DFT results

Compound, Symmetry, Method, Result, experiment
SrAlSiN3, Cc, HSE, calculated least direct gap 4.74 eV; calculated band gap with spin-orbit coupling 4.59 eV, -
cesium heptafluorotungstate(VI), "Pa-3, no. 205", r²SCAN+U, calculated least direct gap 5.15 eV, -
C2A, "Ima2, no. 46", HSE, calculated least direct gap 5.30 eV, -
KLaSiO4, "Pnma, no. 62", HSE, calculated least direct gap 5.44 eV, -
CuHgInTe3, C2221, HSE, calculated least direct gap 0.60 eV; calculated band gap with spin-orbit coupling 0.34 eV, -
Ca12Bi7GaGe12O48, R-3, r²SCANh, calculated least direct gap 4.03 eV; calculated band gap with spin-orbit coupling 3.47 eV; density 5.70 g/cm³; energy above competing phases 42 meV/atom, -
kesterite Cu2ZnSnSe4, I-4, HSE, calculated least direct gap 0.88 eV; calculated band gap with spin-orbit coupling 0.81 eV; density 5.54 g/cm³; energy above competing phases -13 meV/atom, "band gap 1.05 eV (kesterite, direct, at zone centre, diffuse reflectance and transmission), band gap 0.95 eV (tetragonal (kesterite or stannite), 300 K, spectroscopic ellipsometry), density 5.689 g/cm³ (tetragonal)"
tellurium pentoxide, "P2_1, no. 4", HSE, calculated least direct gap 3.50 eV; calculated band gap with spin-orbit coupling 3.25 eV, -
BaAg2SiTe4, I222, HSE, calculated least direct gap 0.38 eV, -
LiNbO3-type ZnGeO3, R3c, HSE, calculated least direct gap 3.68 eV; calculated band gap with spin-orbit coupling 3.68 eV, -
gadolinium bromide tungstate, "P-1, no. 2", HSE, calculated least direct gap 3.96 eV, -
YTa3N6, "P2_1/m, no. 11", r²SCANh, calculated least direct gap 1.38 eV; calculated band gap with spin-orbit coupling 1.36 eV; density 10.53 g/cm³; energy above competing phases 57 meV/atom, -
t-barium tin tetrafluoride, -, HSE, calculated least direct gap 4.52 eV, -
Na3TlFe2O6, C2/m, r²SCAN+U, calculated least direct gap 2.13 eV, -
Ge2As2Te5, "P-3m1, no. 164", HSE, calculated least direct gap 0.60 eV; calculated band gap with spin-orbit coupling 0.37 eV, -
Ga2SbP, "I-42d, no. 122", r²SCANh, calculated least direct gap 1.77 eV; density 5.06 g/cm³; energy above competing phases 39 meV/atom, -
Ca2ZnO3, "C2/c, no. 15", HSE, calculated least direct gap 4.30 eV, -
In3AlN4, Cm, r²SCANh, calculated least direct gap 1.37 eV; density 6.31 g/cm³; energy above competing phases 70 meV/atom, -
LiSrSb, "Pnma, no. 62", HSE06+D3, calculated least direct gap 1.05 eV; calculated band gap with spin-orbit coupling 0.88 eV; density 4.73 g/cm³; energy above competing phases -106 meV/atom, -
Cu2ZnGeTe2Se2, "C2, no. 5", HSE, calculated least direct gap 0.73 eV; calculated band gap with spin-orbit coupling 0.57 eV, -
AgAlSiSe4, "I-4, no. 82", r²SCAN, calculated least direct gap 2.86 eV, -
zircon thorium orthogermanate, -, HSE, calculated least direct gap 5.99 eV; calculated band gap with spin-orbit coupling 5.73 eV, -
SrCaGe, "Pnma, no. 62", HSE, calculated least direct gap 0.88 eV, -
SrSnO2, "Pmmn, no. 59", HSE, calculated least direct gap 1.91 eV, -